Simulation summary

- LiNbOsSn in F4̄3m: MACE-MPA-0 (machine-learned potential) maximum phonon frequency at Γ (simulation cell) 391.9 cm⁻¹
- CsRb₂KH₄ in Cmmm: OFR2 orientationally averaged effective hole mass (harmonic average) 0.927 m₀, ΔH_mix relative to Rb₃KH₄ (Cmmm) and Cs₃KH₄ (Cmmm) 0.258 meV atom⁻¹
- ordered ZnS₀.₂₅Te₀.₇₅ in P3m1: HSE06 enthalpy of formation -0.64 eV atom⁻¹
- GeSi5N8 in F-43m, +0.8% uniaxial strain along [111]: PBEsol+D3 calculated minimum direct band gap 3.372 eV
- K₃CuAg₂C₆ in C2/m: PBEsol (remark: doubtful: it relaxed to a cell whose proportions differ from the given one's by over 8%) calculated electronic band gap 1.99 eV
- AgCuAl in P-6m2: PBEsol V/N 14.4 Å3/atom
- AlCu in Cm: WC density of states N(E) averaged over approximately EF ± 0.2 eV 0.218 states/eV per atom
- ScPt₅Si in P4/mmm: rev-vdW-DF2 density of states N(E) averaged over approximately EF ± 0.2 eV 0.364 states/eV per atom
- Hf₅Pt₃ in P4̄m2, +1% uniaxial strain along [001]: PET-MAD-S 1.6 (machine-learned potential) (remark: without LO-TO splitting) highest Γ-point phonon frequency 226 cm⁻¹
- ZrAuCd2 in P4/mmm: WC density of states N(E) averaged over approximately EF ± 0.2 eV 0.827 states/eV per atom, mean carrier speed at the Fermi energy 4.344 10⁵ m/s
- Ti₂RuCu in Fm3̄m: r2SCAN length of lattice vector a 6.125 Å, crystallographic density Dx 7.525 g/cm³, mean nearest-neighbor separation 2.652 Å
- PtTe in R3̄m: r²SCAN+D3(BJ) (remark: without LO-TO splitting) highest Γ-point phonon frequency 178 cm⁻¹; vs measured: PtTe (R-3m): highest zone-centre phonon 185.1 cm⁻¹ (film, Raman)